formula	space group	case	functional	remark	result	expt.
CrTcO4	I41md	-	r²SCAN	-	calculated E_gap 0.00 eV	-
Mo₅O₁₄F₂	Cm, no. 8	-	r2SCAN+rVV10	-	mean atomic volume 12.3 A^3/atom	-
MoO	P4₁, no. 76	-	r²SCAN	-	mean atomic volume 11.9 A^3/atom	-
KNiO2	C2/c	-	r2SCAN+U	-	D_calc 3.03 g/cm3	-
Fe₃(PO₄)(OH)₆·3H₂O	R3m, no. 160	-	HSE06+D3	-	mean atomic volume 8.6 A^3/atom	-
AgScS2	C2	(112) surface	r²SCAN	-	surface energy per unit area 0.45 J m⁻²	-
Be₂Al₆O₁₁	P2₁, no. 4	-	r2SCAN, under hydrostatic pressure	-	hydrostatic bulk modulus 233 GPa	-
Li₅Mn₂CrTi₂O₁₀	C2/m, no. 12	-	r2SCAN+U	-	calculated minimum direct band gap 0.90 eV	-
Eu₂Si	Pnma, no. 62	-	r²SCAN	-	maximum local magnetic moment 6.86 Bohr magnetons; saturation magnetization 1.88 T; modulus of the electron spin polarization P(EF) 100 %; energy of the lowest non-ferromagnetic order relative to the ferromagnetic state 22 meV per magnetic atom	-
Co₂Ru₅	C2/m, no. 12	-	r²SCAN	-	heat of formation 0.03 eV/atom	-
MnAlB₃O₇	C2/m, no. 12	-	r2SCAN+U	-	bulk elastic modulus 209 GPa	-
Mn₆O₆TeF₆ (0001)	R-3, no. 148	-	r²SCAN	-	IP 5.76 eV	-
FeCu	P4/mmm, no. 123	-	r²SCAN	-	heat of formation 0.13 eV/atom	FeCu (alloy, Fm-3m): formation enthalpy = 25.99 kJ/mol, or 0.1347 eV/atom (DSC heat of decomposition into Fe and Cu)
Bi2CrSbS6	P21/c	-	r2SCAN+rVV10	-	maximum local magnetic moment 2.71 Bohr magnetons; saturation magnetization 0.00 T; energy of the lowest non-ferromagnetic order relative to the ferromagnetic state -1 meV per magnetic atom	-
Al(OH)F₂	I4₁/amd, no. 141	-	derived from DFT (r2SCAN)	-	band gap of the r2SCAN starting point for G0W0 6.37 eV	-
Cu2P2O7	Fdd2	-	r²SCAN	-	mean atomic volume 10.8 A^3/atom	Cu2P2O7 (C2/m): volume = 10.91 Å³/atom (diffraction)
Bi3HfIr4O14	R-3m	-	r²SCAN	the magnetic order is undecided	net magnetic moment μ 0.02 μB/atom	-
LiCuZnIn₂Te₅	P1, no. 1	-	r2SCAN+rVV10	-	mean atomic volume 30.5 A^3/atom	-
V₂FeIr	Cmcm, no. 63	ISPIN = 1	r²SCAN	-	mean atomic volume 12.6 A^3/atom	-
NbPtGe	Pnma, no. 62	-	the RPA on formation and cohesion (on r2SCAN's orbitals)	-	ACFDT-RPA formation energy -0.60 eV/atom; cohesive energy in the random-phase approximation 6.07 eV/atom	-
Hf₃Ti₂N₆	C2/m, no. 12	-	r²SCAN	-	heat of formation -1.78 eV/atom	-
SnGe7	P-43m	-	r²SCAN	-	bulk elastic modulus 65 GPa	-
BaTi2PdAs4	P63/mmc	-	r²SCAN	-	net magnetic moment μ 0.00 μB/atom	-
Lu3CuO5	Pm	-	r²SCAN	-	D_calc 8.62 g/cm3; formation energy with respect to competing phases 90 meV atom⁻¹; E_coh 6.67 eV/atom	-